According to PET-OMat-S (machine-learned potential), ordered Rb0.5Na0.5AgSeTe2 in C2 has a frequency of the highest optical mode at Γ in the computed cell of 170.7 cm-1.
At the HISS level, paramontroseite vanadium(IV) oxide in Pnma ((001)-plane biaxial strain: +2%) shows a max. atomic spin moment m_s of 0.883 Bohr magnetons, a ΔE vs. the undeformed cell of 8.551 meV atom⁻¹ and an avg. in-plane stress (+ = tension) of 6.783 GPa.
According to hybrid DFT (HSE06), In2BiSbS6 in Pmn21 ((100)-plane biaxial strain: -0.75%) has a theoretical band gap E_g of 2.24 eV.
At the MACE-MPA-0+D3(BJ) (machine-learned potential) level, RbCdSb in P63/mmc (remark: without LO-TO splitting) shows an ω_max(Γ) of 161 cm-1.
At the MACE-MPA-0 (machine-learned potential) level, ordered K0.5Na1.5HOCl in Pm shows an aggregate shear-wave velocity V_S of 2.127 km/s and a θ_D^el of 273.0 K.
According to DFT (r2SCAN), BaRuCoAs2 in I-4m2 has a mean density of states in a window of roughly ±0.2 eV centred on E_F of 0.425 states/eV per atom, an orientationally averaged unscreened plasma frequency of 3.188 eV, an unscreened plasma energy in the basal plane of 3.567 eV, an ω_p ∥ c of 2.244 eV, a direction-averaged ρλ of 21.66 10⁻¹⁶ Ω m² and a ρλ perpendicular to the c-axis of 17.49 10⁻¹⁶ Ω m².
At the r²SCAN+D3(BJ) level, ordered SbSI0.75Cl0.25 in Cm shows a formation energy per atom of -0.48 eV per atom.
According to HISS, HfGeS2 in R-3m (on the lattice of HfSnS2) has a mean density of states in a window of roughly ±0.2 eV centred on E_F of 0.388 states/eV per atom and a mean Fermi velocity ⟨v_F⟩ of 7.330 10⁵ m/s.
At the HSE06@PBE level, BiTeCl in P63mc shows a theoretical band gap E_g of 1.72 eV. In the lab, it shows a band gap of 0.7 eV (polar hexagonal layered, optical spectroscopy).
According to MACE-MPA-0 (machine-learned potential), Ca3Ga2O6 in I4/mmm has a compression modulus of 125 GPa.
According to mTASK, YInO3 in R3c has a theoretical band gap E_g of 4.52 eV. As measured, YInO3 (P63cm) has a band gap of 3.8 eV (powder, diffuse reflectance edge).
At the PET-OMAD-S (machine-learned potential) level, ordered Cd0.25Zn0.75S0.5Se0.5 in P3m1 shows a VRH shear modulus G of 25.08 GPa, a Hill Young's modulus E_H of 66.57 GPa, a second-order elastic constant C11 of 97.92 GPa, a second-order elastic constant C12 of 48.85 GPa, a second-order elastic constant C13 of 41.25 GPa and a second-order elastic constant C33 of 119.7 GPa.
According to DD-RSH-CAM, LuScB2O6 in R-3 (on the lattice of LuAlB2O6) has a theoretical direct band gap of 9.540 eV.
According to DFT (r2SCAN), Sc5YN6 in P2/m has a compression modulus of 202 GPa.
At the DFT (PBEsol) level, Ca3InO in Pm-3m shows a ρ(300 K) of 43.5 micro-ohm cm.
At the HISS level, BaV2O6 in Pbam shows a cell volume per atom of 13.0 Å^3/atom.
At the DFT (PBEsol) level, FeIr7 in Fm-3m (at 10 GPa) (remark: not the ground state) shows a spin polarisation of the electronic states near the Fermi level of 23.70 % and a max. atomic spin moment m_s of 2.405 Bohr magnetons.
According to RPA@r²SCAN, CaZnPH in R-3m has a formation energy per atom of -0.78 eV per atom.
According to rMS-RPBEl, ordered Cs3Au2Br0.5Cl0.5 in I4/mmm has a hole effective mass m_h* harmonically averaged over directions of 0.595 m₀ and a ΔE_mix vs. P4/mmm Cs3Au2Br and P4/mmm Cs3Au2Cl of 1.060 meV atom⁻¹.
At the DFT (PBEsol) level, CdGaSbSe in R3m (remark: doubtful: the gap is so narrow that the bands may be crossed or inverted) shows a theoretical band gap E_g of 0.10 eV.
At the DFT (PBEsol) level, Heusler TiCo2Al in Fm-3m ((001)-plane biaxial strain: +2.4%) shows a mean density of states in a window of roughly ±0.2 eV centred on E_F of 0.559 states/eV per atom, a mean Fermi velocity ⟨v_F⟩ of 2.630 10⁵ m/s, a spin polarisation of the electronic states near the Fermi level of 43.85 %, a max. atomic spin moment m_s of 0.555 Bohr magnetons, a ΔE vs. the undeformed cell of 12.92 meV atom⁻¹ and an avg. in-plane stress (+ = tension) of 6.802 GPa. Experimentally, unstrained TiCo2Al (Fm-3m) has an ordered moment of 0.35 μB (for Co).
According to DFT (PBEsol), Ca2PF in Pmmn (+2% biaxial strain in the (001) plane) has a cell volume per atom of 21.2 Å^3/atom.
At the DFT (r2SCAN) level, TiCu3 in Pm-3m shows a formation energy per atom of 0.12 eV per atom.
According to hybrid DFT (HSE06), TiCuZn in P4mm (in the unit cell of TiRhZn) has a net magnetic moment μ of 0.33 Bohr magnetons per atom.
At the PET-OMat-S (machine-learned potential) level, CrFe4Pd in F-43m shows a cell volume per atom of 12.5 Å^3/atom.
At the DFT (r2SCAN) level, CsTlK2I4 in P2/m shows a m_e* of 0.59 m₀.
According to hybrid DFT (HSE06), beta-MoGe2 in I4/mmm (+1.5% shear strain between [001] and [100]) has a theoretical band gap E_g of 0.00 eV. As measured, unstrained MoGe2 (phase not stated) has a band gap of 0 eV (metallic, no gap).
According to TM, BaRu2P2 in I4/mmm has a mean density of states in a window of roughly ±0.2 eV centred on E_F of 0.325 states/eV per atom.
According to hybrid DFT (HSE06), Ge2MnSe4 in R-3m has a theoretical band gap E_g of 0.00 eV.
At the hybrid DFT (HSE06) level, ZnSiN2 (zinc silicon nitride) in R3m (at 6 GPa) shows a theoretical direct band gap of 2.187 eV.
According to r²SCAN+rVV10, TaGa2F8 in C2/m has a density ρ of 5.132 g/cm³, an average nearest-neighbor distance of 1.861 Å, a cell parameter a of 13.41 Å, a unit cell dimension b of 4.975 Å, a c-axis length of 4.630 Å and an average Ga-site bond length (4 nearest neighbors) of 2.270 Å.
According to DFT (r2SCAN), MgCd5S6 in C222 has a density ρ of 4.327 g/cm³, an average nearest-neighbor distance of 2.506 Å, a cell parameter a of 5.842 Å, a unit cell dimension b of 17.52 Å, a c-axis length of 5.841 Å and an average S-site bond length (4 nearest neighbors) of 2.530 Å.